Calculated properties

GGA-PBE gives As1 Ga6 P5 in Pmm2 ((100)-plane biaxial strain: +1.6%, cell clamped out of plane) a theoretical E_g of 0.9 eV.
HSE06@PBE gives Ga1 In3 S1 Se3 in P3m1 (under biaxial strain of -0.8% in the (0001) plane) a theoretical direct band gap of 1.219 eV.
SevenNet-l3i5 (machine-learned potential) gives Mo1 Si6 W2 in C2/m (under uniaxial strain of -1.2% in the [001] direction) a volume per atom of 14 Å³ per atom.
HSE06@PBE gives Na2SiO3 in Cmc21 a theoretical E_g of 5.7 eV.
GGA-PBEsol gives SiAs2O7 in P63/m an effective mass of electrons of 0.54 m₀.
LDA gives B1 tantalum(IV) carbide a density of states at the Fermi level of 0.310 states/eV per atom and an avg. Fermi velocity v_F of 9.924 10⁵ m/s.
LAK gives cubic strontium zirconium trioxide (at 7.5 gigapascals) (remark: doubtful) a harmonic average of the effective mass of holes over crystal directions of 1.267 m₀.
revPBE+D3 predicts that Al1 Cu2 In1 O4 in P3̄1m has an effective mass of electrons of 0.50 m₀.
rSCAN gives ordered Si₀.₅Ge₀.₅ in Pmma (under biaxial strain of -3% in the (010) plane) a lowest zone-center optical phonon frequency (negative if imaginary) of 101.1 1/cm.
HSE06@PBE gives Ba1 Ca1 O6 Zr2 in Imm2 (+4.5% shear, axes [001] and [010]) a theoretical E_g of 5.5 eV.
rVV10 gives GeBiSb3Te7 in P3m1 an E_form of -0.1 eV per atom.
GGA-PBEsol predicts that Hf1 O8 Ta3 in Pmmm has a crystallographic density D_x of 9.881 g/cm3, an average distance from each atom to its closest neighbor of 2.021 Å, a lattice constant a of 2.974 Å, a unit-cell edge length b of 6.895 Å, a unit cell dimension c of 6.962 Å and an average nearest-neighbor distance at the 6-coordinate Ta site of 2.049 Å.
r²SCAN predicts that NaBiZr2O6 in Amm2 (remark: doubtful: it includes the strain energy of another functional's geometry) has an E_form of -2.8 eV per atom.
PET-OMat-S (machine-learned potential) predicts that Ba1 Cr1 Sb2 in I4/mmm (remark: not the ground state) has an elastic stiffness constant C44 of 22.48 GPa, a VRH Poisson's ratio of 0.272, a polycrystalline longitudinal sound velocity of 3.214 km s⁻¹, an aggregate shear-wave velocity V_S of 1.798 km s⁻¹ and a θ_D^el of 189.4 K.
PBE+D3(BJ) predicts that W2MoReS8 in P-6m2 (+1.5% shear strain between [1-100] and [0001]) has an electronic density of states near the Fermi level (within about 0.4 eV) of 0.254 states/eV per atom, a strain energy of 0.286 meV atom⁻¹ and a shearing stress of 0.356 GPa.
GGA-PBE predicts that Mg1 O3 Zn2 in P3̄m1 (at 6 gigapascals) has a lowest zone-center optical phonon frequency (negative if imaginary) of 122.0 1/cm and a mean electronic dielectric constant ε_∞ of 4.412.
LDA predicts that AlNbO₄ (aluminum orthoniobate) in Cmmm has a first-shell Nb bond distance (max.) of 1.972 Å.
PW91 predicts that CeRhIn5 in P4/mmm (-3.6% biaxial strain in the (001) plane) has an electronic density of states near the Fermi level (within about 0.2 eV) of 1.097 states/eV per atom, a degree of spin polarisation around E_F of 45.25 % and a largest atomic spin magnetic moment of 0.521 μ_B. In the lab, unstrained CeRhIn5 (tetragonal HoCoGa5-type, P4/mmm) shows an ordered moment of 0.54 μB (single crystal, for Ce, 1.5 K, unpolarized single-crystal neutron diffraction).
LDA gives C1 N1 Ta1 Ti1 in P4/mmm an electronic density of states near the Fermi level (within about 0.2 eV) of 0.335 states/eV per atom and an avg. Fermi velocity v_F of 8.099 10⁵ m/s.
PBE+D3(BJ) predicts that Cd2 O4 Pb1 Zn1 in Amm2 (at 6 gigapascals) has an electronic density of states near the Fermi level (within about 0.2 eV) of 0.114 states/eV per atom.
r²SCAN gives Ba2 Hf3 O9 Sr1 in Cmmm (remark: doubtful) a harmonic average of the effective mass of holes over crystal directions of 1.269 m₀.
MACE-MPA-0+D3(BJ) (machine-learned potential) gives wurtzite aluminium antimonide in P6₃mc (under biaxial strain of -0.75% in the (0001) plane) a strain energy of 1.162 meV atom⁻¹ and an average in-plane stress (tensile positive) of -0.866 GPa.
GGA-PBEsol gives La2 Li1 O6 Ta1 in P2₁/c (under biaxial strain of +1% in the (001) plane) a first-shell O bond distance (max.) of 2.458 Å and a strain along the (001) plane normal of -0.913 %.
HSEsol gives ordered Mg₀.₅Zn₀.₅O in R3̄m a theoretical E_g of 4.0 eV. Experimentally, Mg0.5Zn0.5O (alloy) has a band gap of 4.5 eV (film, metastable solid solution).
rev-vdW-DF2 gives Ga2PSb in R-3m (remark: doubtful: it includes the strain energy of another functional's geometry) an E_form of 0.0 eV per atom.
PET-OMat-S (machine-learned potential) predicts that SrVAs2 in I4/mmm has an E_form of -0.7 eV per atom.
SevenNet-l3i5 (machine-learned potential) gives Y2ScAlN4 in I4/mmm a G_H of 110.4 GPa, a Young's modulus (Voigt–Reuss–Hill average) of 275.4 GPa, an elastic stiffness constant C11 of 298.4 GPa, an elastic stiffness constant C12 of 105.1 GPa, an elastic stiffness constant C13 of 124.0 GPa and an elastic stiffness constant C33 of 340.6 GPa.
r²SCAN predicts that Te5 Tl2 in I4/m has a harmonic average of the effective mass of holes over crystal directions of 0.306 m₀.
GFN1-xTB (tight binding) predicts that Ga3AlO6 in R3 (+3.6% uniaxial strain along [11-20], other dimensions held) has a strain energy of 8.508 meV atom⁻¹ and an applied uniaxial stress (σ > 0 for tension) of 6.816 GPa.
GGA-PBEsol gives As2 Pd3 Se2 in C2/m a volume per atom of 18 Å³ per atom.
PET-OMAD-S (machine-learned potential) predicts that SnGe3HfSiAs8 in Pm has a volume per atom of 25 Å³ per atom.
GGA-PBE gives a sheet of WMoTe4 an ionization potential (IP) of 4.8 eV.